First-principles data

KNp(AsO4)2 (C2/m); r²SCAN shifted to the HSE06 gap; refractive index in the long-wavelength limit 1.79; electronic contribution to the dielectric constant 3.20; real part of the complex refractive index at 589 nm 1.85; static electronic birefringence 0.084; Δn at 589 nm 0.090; Vd 15
K2CaMgSb2 (P-4m2, no. 115); r²SCAN+rVV10; heat of formation -0.85 eV/atom
Tl3POS3 (P63, no. 173); r²SCAN+rVV10; m* of holes parallel to the (001) plane 2.0 m₀; effective mass of holes in the c direction 1.1 m₀
C20H14N4O4 (P-1, no. 2); HSE06; theoretical direct band gap 2.41 eV; bandgap calculated with spin–orbit coupling (SOC) 2.23 eV
Pd5Ga2Ge (Pbam); r²SCAN; density of states at the Fermi energy 0.38 per eV per atom
RbAlUS4 (P-1, no. 2); r²SCAN+rVV10; CBM effective mass 3.50 m₀
RbTaV2O8 (Pnma, no. 62); r²SCAN with spin–orbit coupling; valence-band spin-splitting energy 0.00 meV; linear spin-splitting coefficient for holes 0.00 eV Å; energy separation of the spin-split conduction bands 0.00 meV; conduction band spin splitting parameter αc 0.00 eV Å
iron oxyfluoride (Pnma, no. 62); HSE06; theoretical direct band gap 4.01 eV
Ba2Co3F10 (C2/m, no. 12); r²SCAN+U; compression modulus 75 GPa
Au4GaSb (P-1); r²SCAN; 5s-projected electron count per Sb site in the occupied bands 1.9; centre of gravity of the occupied Sb 5s states with respect to the Fermi energy -9.36 eV; 5p-projected electron count per Sb site in the occupied bands 3.4; centre of gravity of the occupied Sb 5p states with respect to the Fermi energy -3.97 eV
La6TcCl10 (P1, no. 1); r²SCAN+rVV10; Bader volume averaged over La sites 23.5 Å³; Bader volume averaged over Tc sites 34.0 Å³; Bader volume averaged over Cl sites 31.7 Å³
HfZrNiSi2 (C2/m, no. 12); r²SCAN; average QTAIM charge of Hf 1.39 e; average QTAIM charge of Zr 1.52 e; average QTAIM charge of Ni -0.89 e; average QTAIM charge of Si -1.01 e
MgTiPdAu (F-43m, no. 216); r²SCAN; density of states at the Fermi energy 0.76 per eV per atom
V3Sb(PO4)6 (P1, no. 1); HSE06; maximum absolute site-projected moment within V spheres 0.79 Bohr magnetons
CeMo2Si2C (P4/mmm, no. 123); r²SCAN; absorption cross section per particle volume (C_abs/V) for a small sphere immersed in water, 400 to 700 nm 13 μm²/μm³; absorption cross section per particle volume (C_abs/V) for a small sphere immersed in water, 700 to 1350 nm 4.8 μm²/μm³
Nb2WMo2 (Cmcm, no. 63); r²SCAN; absorption cross section per particle volume (C_abs/V) for a small sphere immersed in water, 400 to 700 nm 11 μm²/μm³; absorption cross section per particle volume (C_abs/V) for a small sphere immersed in water, 700 to 1350 nm 3.8 μm²/μm³
Tl2NbOCl5 (I4mm, no. 107); r²SCAN+rVV10; average QTAIM charge of Tl 0.81 e; average QTAIM charge of Nb 2.52 e; average QTAIM charge of O -0.93 e; average QTAIM charge of Cl -0.64 e
RbPd2Se3 (P-3m1, no. 164); r²SCAN+rVV10; nearest-neighbour Pd–Se distance 2.46 Å; nearest-neighbour Rb–Pd distance 3.41 Å
Sc2MgPt2 (Immm, no. 71); r²SCAN; 3d-projected electron count per Sc site in the occupied bands 1.8; centre of gravity of the occupied Sc 3d states with respect to the Fermi energy -2.37 eV; 5d-projected electron count per Pt site in the occupied bands 9.1; centre of gravity of the occupied Pt 5d states with respect to the Fermi energy -3.91 eV
Tl2SnIBrCl2 (I4mm, no. 107); r²SCAN+rVV10; CBM effective mass 0.36 m₀
Na2NpTi2S6 (C2/m, no. 12); r²SCAN; 6d-projected electron count per Np site in the occupied bands 2.3; 5f-projected electron count per Np site in the occupied bands 4.0; centre of gravity of the occupied Np 5f states with respect to the Fermi energy -1.20 eV; 3d-projected electron count per Ti site in the occupied bands 2.6; centre of gravity of the occupied Ti 3d states with respect to the Fermi energy -2.95 eV; 3p-projected electron count per S site in the occupied bands 4.7
BiSc2NbO8 (Cmmm, no. 65); r²SCAN; heat of formation -2.70 eV/atom
MnBr2 (P-3m1); HSE06; theoretical band-gap energy 4.11 eV [lab value: MnBr2 (P-3m1): band gap = 5.1 eV (film, 2 layers, 1.7 K, scanning tunnelling spectroscopy)]
MgPd4Bi (C2/m, no. 12); r²SCAN; stiffness matrix element C44 52.3 GPa; stiffness matrix element C55 21.6 GPa; stiffness matrix element C66 41.6 GPa; stiffness matrix element C15 6.4 GPa; stiffness matrix element C25 6.2 GPa; stiffness matrix element C35 3.0 GPa